Simulation summary

| Crystal | Space group | System | Functional | Remark | Result | experiment |
|---|---|---|---|---|---|---|
| Mg2HgZnSe4 | Pmm2 | - | r2SCAN | doubtful | reciprocal of the direction-averaged inverse hole effective mass 0.426 m_0 | - |
| wakefieldite (yttrium orthovanadate) | - | - | HSE06+BSE | - | E_b (lowest direct exciton) 1.063 eV; lowest bright exciton energy 4.075 eV; index of refraction at 589 nm (excitons included) 2.101 | refractive index 2.1 (tetragonal, single crystal, average index) |
| trigonal Nb6CN2 | #162 | - | PBEsol+DMFT | - | calculated band gap 0.00 eV | - |
| tetragonal Pd3Au | #139 | at 8 GPa | r2SCAN+SOC | - | atomic volume 14.9 Å3/atom | - |
| trigonal Ni2CuAl2 | #156 | - | HSE06 | - | E_f -0.37 eV atom⁻¹ | - |
| rhombohedral Pb5C2Ge2Sn | #160 | - | r2SCAN | - | density 8.550 g/cm^3; average nearest-neighbor distance ⟨d_NN⟩ 2.558 Å; cell length a 3.614 Å; cell parameter along the c axis 68.20 Å; mean radius of the first coordination shell around the lead site 2.564 Å | - |
| Co4Al3Ge | P4/mmm | - | r2SCAN | - | near-Fermi-level density of states (DOS, window half-width ≈ 0.2 eV) 0.339 states/eV per atom; spin polarization near E_F 55.68 %; largest single-site spin moment (m_max) 0.792 μB | - |
| trigonal Mg2Pb2SSe3 | #156 | - | r2SCAN | - | E_f -0.97 eV atom⁻¹ | - |
| cubic CaYCd2 | #225 | - | PBEsol | - | bulk resistivity at room temperature 20.8 μΩ·cm | - |
| monoclinic InAl2As2Bi | #6 | - | PBEsol+D3 | - | atomic volume 26.7 Å3/atom | - |
| rhombohedral Ga4NP2As | #160 | at 6 GPa | HSE06 | - | calculated band gap 0.00 eV | - |
| SnTe | R3m | - | LDA | - | atomic volume 29.9 Å3/atom | SnTe (Fm-3m): volume 31.11 Å³/atom (diffraction) |
| 3R-silver indium oxide | - | -2% [11-20] uniaxial strain | PET-OMat-S+D3(BJ) (machine-learned potential) | - | lowest zone-centre optic mode frequency (negative when imaginary) 76.64 cm-1 | - |
| orthorhombic RhTaO4 | #65 | - | HSE06 | - | atomic volume 11.1 Å3/atom | - |
| cubic ordered Ta0.5Nb0.5Al2 | #216 | - | r2SCAN | - | density 6.752 g/cm^3; average nearest-neighbor distance ⟨d_NN⟩ 2.695 Å; cell length a 7.215 Å; mean distance d_avg of the 16 nearest atoms from the Ta site 3.024 Å | - |
| LaIr2Ga2 | I4/mmm | - | r2SCAN | - | E_f -0.82 eV atom⁻¹ | - |
| Cs2MoO2S2 | C2/c | -3.6% biaxial strain in the (001) plane | HSE06 | - | calculated E_g (direct) 3.285 eV | - |
| BiInSe3 | P21/m | - | LDA | - | reciprocal of the direction-averaged inverse hole effective mass 0.417 m_0 | - |
| CsAg2Bi | Pmmn | - | r2SCAN | - | density 6.685 g/cm^3; average nearest-neighbor distance ⟨d_NN⟩ 3.030 Å; cell length a 4.934 Å; lattice parameter b 7.609 Å; cell parameter along the c axis 7.379 Å; mean distance d_avg of the 6 nearest atoms from the Ag site 2.895 Å | - |
| WAl2Cu | P4/mmm | - | PBEsol | - | directionally averaged resistivity–mean free path product 8.323 10⁻¹⁶ Ω m²; product of resistivity and electron mean free path in the ab plane 8.041 10⁻¹⁶ Ω m²; ρλ figure of merit for c-axis transport 8.950 10⁻¹⁶ Ω m²; polycrystalline Poisson's ratio ν (Hill average) 0.342; isotropic aggregate V_P 5.219 km s⁻¹; transverse wave speed c_T in a polycrystalline solid 2.558 km s⁻¹ | - |
| Ti4TaV3Mn2 | Amm2 | +2% uniaxial strain along [100] | r2SCAN+SOC | - | near-Fermi-level density of states (DOS, window half-width ≈ 0.2 eV) 1.258 states/eV per atom; total energy per atom referenced to zero strain 2.919 meV atom⁻¹; uniaxial normal stress (compression negative) 3.170 GPa | - |
| rhombohedral ordered Si0.3Ge0.7 | #160 | - | HSE06 | - | atomic volume 22.0 Å3/atom | - |
| orthorhombic InSbS3 | #36 | - | LDA | - | calculated band gap 0.44 eV | - |
| tetragonal Ir2ZnGa | #123 | - | r2SCAN | - | E_f -0.39 eV atom⁻¹ | - |
| monoclinic Mg3Zn3S2Te3Se | #8 | - | r2SCAN | - | lowest zone-centre optic mode frequency (negative when imaginary) 40.42 cm-1; average high-frequency dielectric constant 5.601; long-wavelength refractive index n_∞ averaged over polarisation directions 2.367 | - |
| hexagonal Sn2PbTe3 | #182 | - | r2SCAN | doubtful: the cell and its end members may not have kept one structure | PbTe–SnTe mixing energy (P63/mmc endmembers as reference) 4.173 meV atom⁻¹ | - |
| ZnAl2Se4 | I-42m | - | r2SCAN | - | E_f -0.98 eV atom⁻¹ | - |
| double perovskite LiLa2NbO6 | - | - | mTASK | - | CBM effective mass 2.29 m_0 | - |
| rhombohedral KAg2AsCl6 | #148 | - | PET-MAD-S 1.6 (machine-learned potential) | - | E_f -1.01 eV atom⁻¹ | - |
| tetragonal zirconium germanate | #88 | -0.75% (001) biaxial strain | r2SCAN | without LO-TO splitting | top zone-centre optical mode 806 cm-1 | unstrained ZrGeO4 (I41/a): highest zone-centre phonon 802 cm⁻¹ (powder, Raman spectroscopy) |
| trigonal RbAgHfF6 | #149 | constrained to the KAgHfF6 lattice | r2SCAN | without LO-TO splitting | top zone-centre optical mode 590 cm-1 | - |
| rhombohedral Na2CdSnCl6 | #146 | - | PBEsol | - | B_0 29 GPa | - |